{"compound": "SnAs2CSe5", "space_group": "P3m1", "method": "DFT-LDA", "volume per atom [Å³ per atom]": 20.2}
{"compound": "Al₂AsP", "space_group": "P3m1", "method": "DFT-LDA", "volume per atom [Å³ per atom]": 21.1}
{"compound": "monoclinic InSe", "space_group": "C2/m", "method": "PET-MAD-S 1.6+D3(BJ) (machine-learned potential)", "volume per atom [Å³ per atom]": 26.9}
{"compound": "Ru2AsTe", "space_group": "Pmm2", "method": "DFT (PBEsol)", "volume per atom [Å³ per atom]": 18.1}
{"compound": "In₆Te₇", "space_group": "P2₁/m", "system": "under 6 GPa", "method": "DFT (PBEsol)", "volume per atom [Å³ per atom]": 26.6}
{"compound": "GeMg₄O₈Si", "space_group": "P3m1", "method": "rigid-ion Morse (force field)", "volume per atom [Å³ per atom]": 11.1}
{"compound": "stannite copper manganese tin sulfide", "space_group": "I4̄2m", "method": "DFT-LDA", "volume per atom [Å³ per atom]": 19.0}
{"compound": "GeInPd₂", "space_group": "Pmn2₁", "method": "PET-OMAD-S (machine-learned potential)", "volume per atom [Å³ per atom]": 17.1}
{"compound": "Hg₂Te₃Zn", "space_group": "C2", "system": "ε_[001] = +1%, uniaxial", "method": "DFT (PBEsol)", "volume per atom [Å³ per atom]": 28.6}
{"compound": "Ir4ZnAlB4", "space_group": "C2/m", "method": "DFT (PBEsol)", "volume per atom [Å³ per atom]": 11.1}
{"compound": "Al₄CuRh", "space_group": "Cmmm", "system": "under 15 GPa", "method": "SevenNet-0 (machine-learned potential)", "volume per atom [Å³ per atom]": 14.8}
{"compound": "NiAl", "space_group": "P-6m2", "method": "DFT (PBEsol)", "volume per atom [Å³ per atom]": 12.2, "experiment": "NiAl (Pm-3m): volume 11.96 Å³/atom (diffraction)"}
{"compound": "NbZrCrN3", "space_group": "I4mm", "system": "-1% biaxial strain in the (001) plane", "method": "PET-OMat-S (machine-learned potential)", "volume per atom [Å³ per atom]": 10.8}
{"compound": "AlN₂Sc", "space_group": "R3m", "method": "DFT (PBE)", "volume per atom [Å³ per atom]": 12.6}
{"compound": "antimony(III) iodide (SbI₃)", "space_group": "P6₃", "method": "DFT (PBEsol)", "volume per atom [Å³ per atom]": 39.5, "experiment": "SbI3 (R-3): volume 42.20 Å³/atom (diffraction)"}
{"compound": "CuNiO₂", "space_group": "Pmmm", "method": "DFT (PBE)", "volume per atom [Å³ per atom]": 9.4}
{"compound": "thorium titanate (ThTi₂O₆)", "space_group": "C2/m", "system": "ε_[001] = +1%, uniaxial", "method": "SevenNet-l3i5 (machine-learned potential)", "volume per atom [Å³ per atom]": 13.2, "experiment": "unstrained ThTi2O6 (C2/m): volume 12.84 Å³/atom (diffraction)"}
{"compound": "Hf₂MoSi₄Ti", "space_group": "Pmm2", "method": "DFT (PBEsol)", "volume per atom [Å³ per atom]": 15.7}
{"compound": "CaCo₂O₁₂Si₄", "space_group": "C2", "method": "MACE-MPA-0 (machine-learned potential)", "volume per atom [Å³ per atom]": 11.5}
{"compound": "Ba₃MnSi₃", "space_group": "Cmce", "method": "DFT (PBE)", "volume per atom [Å³ per atom]": 31.6}
{"compound": "NiAs-type NbS", "space_group": "P63/mmc", "method": "vdW-DF2", "remark": "doubtful: it relaxed to a cell whose proportions differ from the given one's by over 8%", "volume per atom [Å³ per atom]": 17.5, "experiment": "volume 15.42 Å³/atom (diffraction)"}
{"compound": "GeSb2S2Te2", "space_group": "Cm", "system": "at 1.5 GPa", "method": "DFT (PBEsol)", "volume per atom [Å³ per atom]": 26.5}
{"compound": "AlAsFeMn", "space_group": "P2₁", "system": "ε_[100] = -1%, uniaxial", "method": "DFT (PBEsol)", "volume per atom [Å³ per atom]": 12.5}
{"compound": "GeO₈TiZr₂", "space_group": "C2/m", "method": "DFT (PBEsol)", "volume per atom [Å³ per atom]": 11.3}
{"compound": "FeNbO₆Pb₂", "space_group": "Pmm2", "system": "spin polarisation off", "method": "DFT (PBEsol)", "volume per atom [Å³ per atom]": 12.1}
{"compound": "Ba₂NbO₆Sc", "space_group": "P4/mmm", "method": "SevenNet-0 (machine-learned potential)", "volume per atom [Å³ per atom]": 14.6}
{"compound": "Si₄VW", "space_group": "F222", "method": "DFT-LDA", "volume per atom [Å³ per atom]": 12.8}
{"compound": "CsCl-type MgPd", "space_group": "Pm3̄m", "method": "DFT (PBEsol)", "volume per atom [Å³ per atom]": 15.5, "experiment": "volume 15.19 Å³/atom (diffraction)"}
{"compound": "L12 FeNi₃", "space_group": "Pm3̄m", "method": "PW91", "volume per atom [Å³ per atom]": 11.1, "experiment": "volume 11.14 Å³/atom (diffraction)"}
{"compound": "Mo₄S₁₀W", "space_group": "Cm", "system": "+1% (100) biaxial strain", "method": "PET-OMat-S+D3(BJ) (machine-learned potential)", "volume per atom [Å³ per atom]": 17.7}
{"compound": "RuO4", "space_group": "C2/c", "system": "at 6 GPa", "method": "r2SCAN+rVV10", "volume per atom [Å³ per atom]": 12.0}
{"compound": "CaCu5-type Co₅Gd", "method": "MACE-MPA-0 (machine-learned potential)", "volume per atom [Å³ per atom]": 13.9, "experiment": "volume 14.16 Å³/atom (diffraction)"}